We ran LDA on CrPt4Pd3 (I4/mmm) (remark: doubtful: it includes the strain energy of another functional's geometry) and found that its formation energy is -0.11 eV per atom.
When cobalt digermanide (CoGe2) (C2/m) ((001)-plane biaxial strain: +3%) is calculated with SevenNet-0 (machine-learned potential), the energy relative to the unstrained cell is 7.467 meV/atom and the mean in-plane stress, positive in tension is 2.709 GPa.
We ran r2SCAN on Ag2CaBaTe2F2 (P4mm) and found that its density is 6.190 g/cm³, its mean distance to the nearest neighbour is 2.693 Å, its lattice constant a is 4.339 Å, its lattice constant c is 9.778 Å and its mean distance from the Ca site to its 4 nearest neighbours is 2.442 Å.
We ran HSE06 on Cu7Cd (Fm-3m) (on the lattice of Cu7In) and found that its density of states within about 0.2 eV of the Fermi level is 0.250 states/eV per atom.
When InCoMn (I4mm) is calculated with PBEsol+SOC, the density of states within about 0.2 eV of the Fermi level is 0.657 states/eV per atom, the largest spin moment on one atom is 3.332 μB and the largest orbital moment on one atom, in size is 0.070 μB.
When Ga3Pd2RhSc3 (P-62m) is calculated with PBEsol, the density of states within about 0.2 eV of the Fermi level is 0.660 states/eV per atom.
When NaBi2NbSe6 (C2/m) is calculated with SevenNet-l3i5 (machine-learned potential), the formation energy is -0.56 eV per atom.
When Hg2Cd3SSe4 (R3m) (uniaxially strained by +2% along [0001]) is calculated with r2SCAN, the lattice constant a is 4.294 Å, the lattice constant c is 53.94 Å, the density is 6.284 g/cm³, the mean distance to the nearest neighbour is 2.639 Å, the shortest distance from Se to its first shell of neighbours is 2.655 Å and the longest distance from Se to its first shell of neighbours is 2.687 Å.
We ran PBEsol+DMFT on RhLaCd2 (Cmcm) and found that its largest lasting moment of a d shell in the paramagnet is 0.022 μB, its largest instantaneous moment of a d shell is 1.087 μB and its mass enhancement of the quasiparticles is 1.034.
Experimentally, unstrained AgGaS2 (I-42d) has a band gap of 2.62 eV (298 K). We ran HSEsol on silver gallium sulfide (AgGaS2) (R3m) (keeping the AgAlS2 lattice) and found that its calculated smallest direct gap is 1.714 eV, its hole mass (harmonic mean over directions) is 0.545 m_e and its median energy of the optical transitions is 5.929 eV.
Experiment gives unstrained BeO (P42/mnm) a volume of 6.97 Å³/atom (diffraction). We ran mBEEF on beryllium oxide (BeO) (P42/mnm) ((100)-plane biaxial strain: +2%) and found that its volume is 7.3 Å³ per atom.
When TaMo2VSe8 (P3m1) (uniaxially strained by -1.5% along [11-20]) is calculated with LDA, the magnetic moment is 0.07 μB per atom.
We ran rVV10 on ErSBr (Pmmn) and found that its lowest optical phonon at the zone centre (negative if imaginary) is 31.54 cm⁻¹.
When Au2Mg2Ca (I4/mmm) is calculated with vdW-DF-C09 (remark: without LO-TO splitting), the highest zone-center phonon is 330 cm⁻¹.
We ran PBEsol on Na2ThAs2 (P-3m1) and found that its calculated band gap is 1.23 eV.
We ran HSE06 on an atomically thin sheet of Bi2O2ClBr (ε_biax = +2% in plane) and found that its calculated band gap is 3.31 eV.
When LuNaSe2 (R-3m) is calculated with PET-OMat-S (machine-learned potential), the bulk modulus is 40 GPa.
We ran TASK on AgCaTeF (P4/nmm) (uniaxially strained by -0.5% along [001]) and found that its calculated band gap is 2.65 eV.
We ran r2SCAN on Sn4CdSe5 (I4/m) ((001)-plane biaxial strain: +0.75%) (remark: doubtful: the cells may differ in a second way, such as a distortion that only some of them made, so their differences needn't come from the stated change) and found that its energy relative to the unstrained cell is -0.799 meV/atom and its mean in-plane stress, positive in tension is 0.840 GPa.
We ran mTASK on ZnCa2Te3 (Immm) and found that its electron effective mass is 0.85 electron masses.
We ran PBEsol on Cr3WTi2 (P4/mmm) and found that its volume is 13.4 Å³ per atom.
When CoNa2Se2 (Ibam) (all spins aligned parallel) is calculated with LDA, the density of states within about 0.4 eV of the Fermi level is 0.779 states/eV per atom, the spin polarisation near the Fermi level is -4.49 % and the largest spin moment on one atom is 0.833 μB.
In the lab, GeTe (Fm-3m) at ambient pressure shows a volume of 27.16 Å³/atom (diffraction). We ran r2SCAN on cubic germanium telluride (external pressure of 4 GPa) and found that its volume is 24.9 Å³ per atom.
When carbon dioxide-III is calculated with rev-vdW-DF2, the calculated smallest direct gap is 6.868 eV.